Simulation summary

compound, symmetry, system, functional, remark, result, measured
AsCs2PZn2, P-6m2, -, SevenNet-0 (machine-learned potential), -, formation energy from the elements -0.4 eV atom⁻¹, -
C2H9N11O8, C2/c, at 0.5 GPa, r²SCAN+rVV10, -, hole effective mass (harmonic mean over directions) 5.355 m_0, -
Mo4V3, I4/mmm, "(110) biaxial strain, ε = -0.75%", GGA-PBEsol, -, electronic DOS in a window of about ±0.2 eV centered on the Fermi energy 0.603 states/eV per atom; strain energy per atom 1.871 meV per atom; average in-plane stress (tensile positive) -2.751 GPa, -
hexagonal FeGe, P6/mmm, "+2.4% [11-20] uniaxial strain, lateral dimensions fixed", GGA-PBEsol, -, mean nearest-neighbour (NN) spacing 2.459 Å; minimum distance from Ge to its nearest neighbors 2.455 Å; longest Ge–X distance (X = first-shell neighbor) 2.516 Å, -
BaCaMnO4, I4mm, -, MS-PBEl, doubtful, hole effective mass (harmonic mean over directions) 1.439 m_0, -
Zr5Cu2Zn, I4/mmm, -, r²SCAN, -, crystal density 7.149 g/cm3; mean nearest-neighbour (NN) spacing 2.879 Å; lattice parameter along the a axis 4.304 Å; lattice parameter c 16.27 Å; avg. NN distance at the Zn site (12 neighbors) 3.068 Å, -
Au2Nb, P6/mmm, "(11-20) biaxial strain, ε = -1.5%", DFT-LDA, doubtful, Fermi-surface average of vF 5.696 10⁵ m/s, -
TiZrTaSe6, P3m1, "+3% biaxial strain in the (0001) plane, other dimensions held", SCAN, -, electronic DOS in a window of about ±0.2 eV centered on the Fermi energy 0.419 states/eV per atom, -
MgSeTe3Zn3, P3m1, -, AK13, -, calculated Eg 1.8 eV, -
hexagonal LiO, P63/mmc, -, r²SCAN, -, effective mass of electrons 0.93 m_0, -
Al4Pt5Rh, P4/mmm, -, HSE, doubtful, electronic DOS in a window of about ±0.2 eV centered on the Fermi energy 0.484 states/eV per atom, -
Hf3AlAs, Cmcm, -, HISS, -, calculated Eg 0.0 eV, -
B2PbS4, I422, using the PbB2Se4 cell parameters, r²SCAN, -, hole effective mass (harmonic mean over directions) 0.562 m_0, -
Pb2S4SnZn, Pm, under 4 GPa, HSE, -, lattice parameter along the a axis 6.922 Å; unit-cell parameter b 3.687 Å; lattice parameter c 8.203 Å; crystal density 6.051 g/cm3; mean nearest-neighbour (NN) spacing 2.476 Å; minimum distance from Pb to its nearest neighbors 2.656 Å, -
S2Zr, -, "two-dimensional (2D) nanosheet, using the SnS2 cell parameters", HSE06@PBE, -, ionization potential (IP) 7.0 eV, -
Cu4NbPt, F-43m, "(001) biaxial strain, ε = +1.2%", r²SCAN, -, volume 13 Å3/atom, -
CS14, R-3m, -, DD-r²SCANH, -, calculated Eg 4.6 eV, -
CdAu5Zn2, I4/mmm, -, GGA-PBEsol, -, electronic DOS in a window of about ±0.2 eV centered on the Fermi energy 0.304 states/eV per atom, -
Co2GeNb2Si, Pmc2_1, under 8 GPa, r²SCAN, -, longest Nb–X distance (X = first-shell neighbor) 2.908 Å; ΔV/V0 -3.243 %, -
AlCo3Mo2, Cmmm, -, DFT-LDA, -, electronic DOS in a window of about ±0.2 eV centered on the Fermi energy 0.810 states/eV per atom, -
HgLaSSb, R-3m, -3.6% biaxial (0001) strain at constant perpendicular cell length, HSE, -, calculated min. direct gap 0.370 eV, -
6H-SiC, P63mc, +1.8% shear strain between [11-20] and [1-100], PET-OMAD-S (machine-learned potential), -, strain energy per atom 1.830 meV per atom; tangential stress 3.170 GPa, -
RuTa2, C2/m, -, r²SCAN, -, volume 17 Å3/atom, -
low-temperature orthorhombic La2NiO4, -, under 10 GPa, PBEsol+DMFT, -, calculated Eg 0.0 eV, La2NiO4 (Cmce) at ambient pressure: band gap 4.0 eV (charge-transfer gap from optical and X-ray absorption spectra)